According to HSE06+D3, Pt2ZrSe6 (space group C2/m) has a lattice constant a of 14.03 Å, a lattice constant b of 3.721 Å, a lattice constant c of 8.219 Å, a density of 7.693 g/cm³, a mean distance to the nearest neighbour of 2.524 Å and a β of the conventional cell of 106.0 °.
According to rVV10, Ni2VTe6 (space group C2/m) (3 GPa) has a lattice constant a of 12.18 Å, a lattice constant b of 3.728 Å, a lattice constant c of 10.61 Å, a density of 7.069 g/cm³, a mean distance to the nearest neighbour of 2.603 Å and a shortest distance from Te to its first shell of neighbours of 2.569 Å.
At the DFT (r2SCAN) level, MoCoNi2Si5 (space group Imm2) (-1% biaxial strain in the (100) plane) shows a lattice constant a of 3.820 Å, a lattice constant b of 3.751 Å, a lattice constant c of 16.51 Å, a density of 5.794 g/cm³, a mean distance to the nearest neighbour of 2.305 Å and a shortest distance from Co to its first shell of neighbours of 2.297 Å.
At the DFT (r2SCAN) level, WAs2 (space group C2/m) shows a lattice constant a of 9.079 Å, a lattice constant b of 3.351 Å, a lattice constant c of 7.715 Å, a density of 10.84 g/cm³, a mean distance to the nearest neighbour of 2.544 Å and a β of the conventional cell of 119.4 °. Experimentally, WAs2 (C2/m) has a = 9.079, b = 3.318, c = 7.692 Å (on the paper's own axes).
At the DFT (r2SCAN) level, Sb6TeSe3 (space group Pm) (+3.6% biaxial strain in the (100) plane) shows a lattice constant a of 7.122 Å, a lattice constant b of 4.328 Å, a lattice constant c of 10.70 Å, a density of 5.837 g/cm³, a mean distance to the nearest neighbour of 2.886 Å and a shortest distance from Se to its first shell of neighbours of 2.783 Å.
According to DFT (r2SCAN), CoSr2Ge (space group R3m) ([0001] axis strained uniaxially by +1%) has a lattice constant a of 4.146 Å, a lattice constant c of 25.07 Å, a density of 4.096 g/cm³, a mean distance to the nearest neighbour of 2.790 Å, a shortest distance from Sr to its first shell of neighbours of 3.185 Å and a longest distance from Sr to its first shell of neighbours of 3.187 Å.
At the rev-vdW-DF2 level, ordered PtSSe0.5Te0.5 (space group P1) (Cm ordering, 46% unlike pairs) shows a lattice constant a of 3.771 Å, a lattice constant b of 6.188 Å, a lattice constant c of 6.192 Å, a density of 9.083 g/cm³ and a mean distance to the nearest neighbour of 2.501 Å.
According to DFT (r2SCAN), BaLa2O4 (space group Cmcm) has a lattice constant a of 3.629 Å, a lattice constant b of 12.02 Å, a lattice constant c of 11.78 Å, a density of 6.194 g/cm³, a mean distance to the nearest neighbour of 2.440 Å and a shortest distance from La to its first shell of neighbours of 2.356 Å.
According to rVV10, SbSeCl (space group P21/m) has a lattice constant a of 6.050 Å, a lattice constant b of 4.072 Å, a lattice constant c of 7.050 Å, a density of 4.516 g/cm³ and a mean distance to the nearest neighbour of 2.815 Å.
According to r2SCAN+D3(BJ), SnTaHfSe6 (space group Cm) (3 GPa) has a lattice constant a of 13.45 Å, a lattice constant b of 3.631 Å, a lattice constant c of 8.718 Å, a density of 7.627 g/cm³, a mean distance to the nearest neighbour of 2.607 Å and a shortest distance from Ta to its first shell of neighbours of 2.555 Å.
At the DFT (r2SCAN) level, Ni6Nb7 μ phase (20 GPa) shows a lattice constant a of 4.771 Å, a lattice constant c of 26.08 Å, a density of 9.712 g/cm³, a mean distance to the nearest neighbour of 2.486 Å, a shortest distance from Ni to its first shell of neighbours of 2.342 Å and a longest distance from Ni to its first shell of neighbours of 2.916 Å.
At the HSE06+D3 level, γ-GaSe (space group R3m) (at 3 GPa) shows a lattice constant a of 3.703 Å, a lattice constant c of 23.07 Å, a density of 5.409 g/cm³, a mean distance to the nearest neighbour of 2.425 Å, a shortest distance from Se to its first shell of neighbours of 2.431 Å and a longest distance from Se to its first shell of neighbours of 2.433 Å. In the lab, GaSe (hexagonal, layered) at ambient pressure shows a density of 5.03 g/cm³. In the lab, GaSe (γ, R3m) at ambient pressure shows a = 3.755, c = 23.92 Å.
At the rVV10 level, C11H17NO3 (space group P1) (-0.75% uniaxial strain along [001]) shows a lattice constant a of 5.741 Å, a lattice constant b of 6.426 Å, a lattice constant c of 8.272 Å, a density of 1.327 g/cm³, a mean distance to the nearest neighbour of 1.164 Å and a shortest distance from H to its first shell of neighbours of 1.080 Å.
At the DFT (PBEsol) level, GaCo4 (space group I4/m) (ferromagnetic (001) sheets with alternating magnetization) shows a lattice constant a of 5.501 Å, a lattice constant c of 3.477 Å, a density of 9.640 g/cm³ and a mean distance to the nearest neighbour of 2.391 Å.
According to DFT (PBEsol), CuGdSi (space group P63/mmc) has a lattice constant a of 4.114 Å, a lattice constant c of 7.543 Å, a density of 7.475 g/cm³, a mean distance to the nearest neighbour of 2.595 Å, a shortest distance from Cu to its first shell of neighbours of 2.375 Å and a longest distance from Cu to its first shell of neighbours of 2.375 Å.
According to hybrid DFT (HSE06), HgLi2GeS2Se2 (space group Fmm2) ((001) in-plane biaxial strain of -2%) has a lattice constant a of 7.795 Å, a lattice constant b of 7.962 Å, a lattice constant c of 11.63 Å, a density of 4.687 g/cm³, a mean distance to the nearest neighbour of 2.346 Å and a shortest distance from S to its first shell of neighbours of 2.227 Å.